Calculated properties

Crystal & Space group & Case & Method & Remark & V/N [Å³ per atom] & lab value \\
\hline
SrLa2Cu2O6 & I4/mmm & - & PBEsol & - & 13 & - \\
FeCo$_{7}$ & P4/mmm & ε_[100] = -1.5%, uniaxial & PBEsol & - & 10 & - \\
KC & I4$_{1}$/acd & - & PBEsol+D3(BJ) & - & 24 & volume = 26.00 Å³/atom (diffraction) \\
cubic perovskite CaMoO3 & Pm-3m & - & PBE & - & 12 & CaMoO3 (Pnma): volume = 11.84 Å³/atom (diffraction) \\
TaAs (tantalum arsenide) & Fm$\bar{3}$m & - & PBE & - & 18 & - \\
K2PtC2 & P-3m1 & +4.5% biaxial strain in the (11-20) plane & optB88-vdW & - & 25 & - \\
CoFe2O4 & Fd-3m & at 20 GPa & PBEsol & - & 9 & - \\
alpha-MgCl2 & R-3m & +1.2% biaxial strain in the (0001) plane & MACE-MPA-0+D3(BJ) (machine-learned potential) & - & 22 & unstrained MgCl2 (R-3m): volume = 21.88 Å³/atom (diffraction) \\
KBa6Sc & P-6m2 & - & PET-MAD-S 1.6 (machine-learned potential) & - & 56 & - \\
Co2Cu & P-3m1 & - & PET-OMat-S (machine-learned potential) & - & 11 & - \\
FeCo3 & C2/m & - & MEAM (force field) & - & 11 & - \\
fcc iron & - & - & LDA & not the ground state; doubtful & 10 & volume = 11.89 Å³/atom (diffraction) \\